cubic SrCl2, (110) surface plane, 12.2 Å film
functional: SCAN
remark: doubtful: it includes the strain energy of another functional's geometry
surface energy: 0.35 J/m^2

SnPb4S4Se (space group I4mm, no. 107), (100) surface plane, 6.4 Å film
functional: PET-MAD-S 1.6 (machine-learned potential)
surface energy: 0.50 J/m^2

cadmium manganese sulfide Cd2MnS3 (space group P3m1, no. 156)
functional: DFT-PBEsol
remark: not the ground state
highest spin moment of any atom: 4.255 μ_B

wurtzite GaP (space group P6_3mc, no. 186), (11-20) surface plane, 9.6 Å film
functional: HSE06@PBE
calculated min. direct gap: 2.580 eV
measured: GaP (P63mc): band gap 2.19 eV (nanostructure, film, 10 K, photoluminescence excitation)

MgZrInC (space group P-6m2)
functional: DFT-r2SCAN
average DOS within approximately ±0.4 eV of the Fermi level: 0.257 states/eV per atom

Cd2Sc2In2O7N (space group Cm, no. 8), close pair
functional: DFT-PBEsol
closest separation of the N atom pair: 1.503 Å

intermetallic TiAl3 (space group C2/m, no. 12), v_{Al}^0 center (next to 12 Al), 24-atom cell
functional: DFT-r2SCAN
average DOS within approximately ±0.4 eV of the Fermi level: 0.586 states/eV per atom

AlGa2P2As (space group P3m1, no. 156)
functional: DFT-HSE06
calculated largest spacing between adjacent energy levels near the Fermi level: 2.229 eV
calculated occupied-unoccupied gap: 2.229 eV